First-principles data

We ran r²SCAN on LiPdH2 [I41/amd] and found that its formation energy is -0.39 eV per atom.
We ran PBEsol on the (103) surface of Ta2Ir2AlSb [I-42d] and found that its surface energy is 2.43 J/m².
When CsCuSiTe2S [C2221] is calculated with r2SCAN+rVV10, the theoretical band gap is 1.90 eV.
When W4Mg3Se4S4Cl6 [No. 147] is calculated with G0W0@r2SCAN (with r2SCAN's spin-orbit coupling added), the theoretical least direct gap by G0W0 with spin-orbit coupling is 1.86 eV and the theoretical excess of the least direct gap over the band gap by G0W0 with spin-orbit coupling is 0.13 eV.
We ran HSE06 on CaSiF6 [No. 2] and found that its theoretical band gap is 9.92 eV.
When SnSr2Se5 [No. 18] is calculated with r2SCAN+rVV10, the density is 5.30 g/cm³, the energy above competing phases is -21 meV/atom and the cohesive energy is 4.00 eV/atom. When SnSr2Se5 (P21212) is measured, the density is 5.34 g/cm³ (orthorhombic, 200 K, calculated from X-ray cell).
We ran PBEsol on the (01-12) surface of Ni4Ga2Ge5 [R-3m] (no spin) and found that its work function is 4.51 eV.
When MoTaAgS4 [No. 10] is calculated with r2SCAN+rVV10, the volume is 18.4 Å³ per atom.
We ran r²SCAN on La2Ba3Si3O12 [No. 230] and found that its shear modulus is 41 GPa and its Young's modulus is 108 GPa.
We ran r2SCAN+rVV10 on Ga4BaSe7 [No. 31] and found that its volume is 25.9 Å³ per atom. In the lab, Ga4BaSe7 (Pc) shows a volume of 26.01 Å³/atom (93 K, diffraction).
When chalcopyrite InAuTe2 is calculated with r2SCAN+rVV10, the mean surface energy of the equilibrium shape is 0.33 J/m², the flatness of the equilibrium shape is 1, the elongation of the equilibrium shape is 1.29, the sphericity of the equilibrium shape is 0.91 and the formation energy of a 5 nm particle is -0.154 eV per atom.
When Hg(NH2)Cl [Pmma] is calculated with vdW-DF3-opt2, the volume is 15.1 Å³ per atom.
When the (0001) surface of 2H-NbS2 [P63/mmc] is calculated with optB86b-vdW, the surface energy is 0.24 J/m².
We ran HSE06 on LaSiCN [No. 64] and found that its magnetic moment is 0.00 μB per atom.
We ran r²SCAN on the (111) surface of Ta5Ga2Sn [Fmmm] and found that its work function is 4.32 eV.
We ran r²SCAN on the Ru12W13Mg4 (211) surface [No. 217] and found that its surface energy is 2.73 J/m².
When Mn2Os3Si [Cmcm] is calculated with r²SCAN, the formation energy is -0.24 eV per atom.
We ran DD-RSH-CAM with spin-orbit coupling on La2SiO5 [P21/c] and found that its theoretical excess of the least direct gap over the band gap by DD-RSH-CAM is 0.05 eV.
When the monoclinic BiBaO3 (110) surface [No. 12] is calculated with r2SCAN+rVV10, the surface energy is 0.84 J/m².
When the (10-11) surface of TaNi2Be [P63/mmc] (no spin) is calculated with PBEsol, the surface energy is 2.93 J/m².
We ran HSE06 on PdTi16V7O40 [P-1] and found that its theoretical band gap is 1.37 eV.
When the zircon-type YPO4 (100) surface is calculated with r²SCAN, the ionization energy is 7.54 eV.
We ran r²SCAN on LaBaO [No. 129] and found that its volume is 39.0 Å³ per atom.
When InAsO4 [No. 63] is calculated with r2SCAN+rVV10, the density is 5.46 g/cm³, the energy above competing phases is 27 meV/atom and the cohesive energy is 4.49 eV/atom.
When the Fe4Sb2O9 (110) surface [No. 55] is calculated with r²SCAN, the surface energy is 0.87 J/m².
We ran r²SCAN on CuAsF6 [R-3] and found that its density is 4.06 g/cm³, its energy above competing phases is 94 meV/atom and its cohesive energy is 3.52 eV/atom.
When the Zr5ThC5N (001) surface [No. 11] is calculated with r²SCAN, the surface energy is 0.74 J/m².
We ran PBEsol on the Al12Cd4Mg13 (411) surface [No. 217] and found that its surface energy is 0.81 J/m².
When NbHfSi2SbSe [No. 129] is calculated with r²SCAN, the volume is 18.2 Å³ per atom.
We ran r²SCAN on GdB3O6 [No. 146] (remark: the magnetic order is undecided) and found that its magnetic moment is 0.70 μB per atom.
We ran r²SCAN on Zn2GaAlAs2S2 [Pm] and found that its formation energy is -0.74 eV per atom.
When the face-centered cubic Pt (100) surface is calculated with r²SCAN, the work function is 5.74 eV. Measurements on it find a work function of 5.84 eV (fcc, single crystal, (100) face, field emission probe hole).